Calculations on B1 KF with revTPSS yield a volume of 19.6 Å³/atom. Experiment gives it a volume of 19.11 Å³/atom (diffraction).
Calculations on half-Heusler SnNiTi with PET-OMATPES (a learned potential that was trained on r2SCAN), at its own relaxed structure and not DFT's yield a volume of 17.2 Å³/atom. In experiments on it, the volume is 17.44 Å³/atom (diffraction).
With r2SCAN+rVV10, at 300 K with vibrations, we obtain for cubic GaSb a volume of 28.6 Å³/atom.
With DFT (PBEsol), we obtain for Pd3Gd in Pm-3m, #221 a volume of 16.9 Å³/atom. Measurements on it find a volume of 16.98 Å³/atom (diffraction).
Calculations on Au2Ho in I4/mmm, #139 with rVV10 yield a volume of 21.5 Å³/atom. In the lab, Au2Ho (I4/mmm) shows a volume of 20.15 Å³/atom (diffraction).
Calculations on monoclinic MnBiO3 in C2/c, #15 with r2SCAN+D4 yield a volume of 12.1 Å³/atom.
With r2SCAN0, we obtain for alpha-TeO2 a volume of 14.8 Å³/atom. Measurements on TeO2 (P41212) find a volume of 14.66 Å³/atom (diffraction).
With PBE0, we obtain for AuEuSb in P63/mmc, #194 a volume of 27.5 Å³/atom. As measured, it has a volume of 26.70 Å³/atom (diffraction).
With optB88-vdW, we obtain for ZnBi2B2O7 in Pba2, #32 a volume of 12.3 Å³/atom. As measured, it has a volume of 12.13 Å³/atom (293 K, diffraction).
Calculations on rocksalt LaN with rVV10 yield a volume of 19.1 Å³/atom. As measured, it has a volume of 18.62 Å³/atom (diffraction).
Calculations on α-Sn in Fd-3m, #227 with DFT (LDA) yield a volume of 33.9 Å³/atom. Experimentally, Sn (Fd-3m) has a volume of 34.19 Å³/atom (diffraction).
With DFT (LDA), we obtain for Ti2CS in P63/mmc, #194 a volume of 11.8 Å³/atom. When it is measured, the volume is 12.49 Å³/atom (diffraction).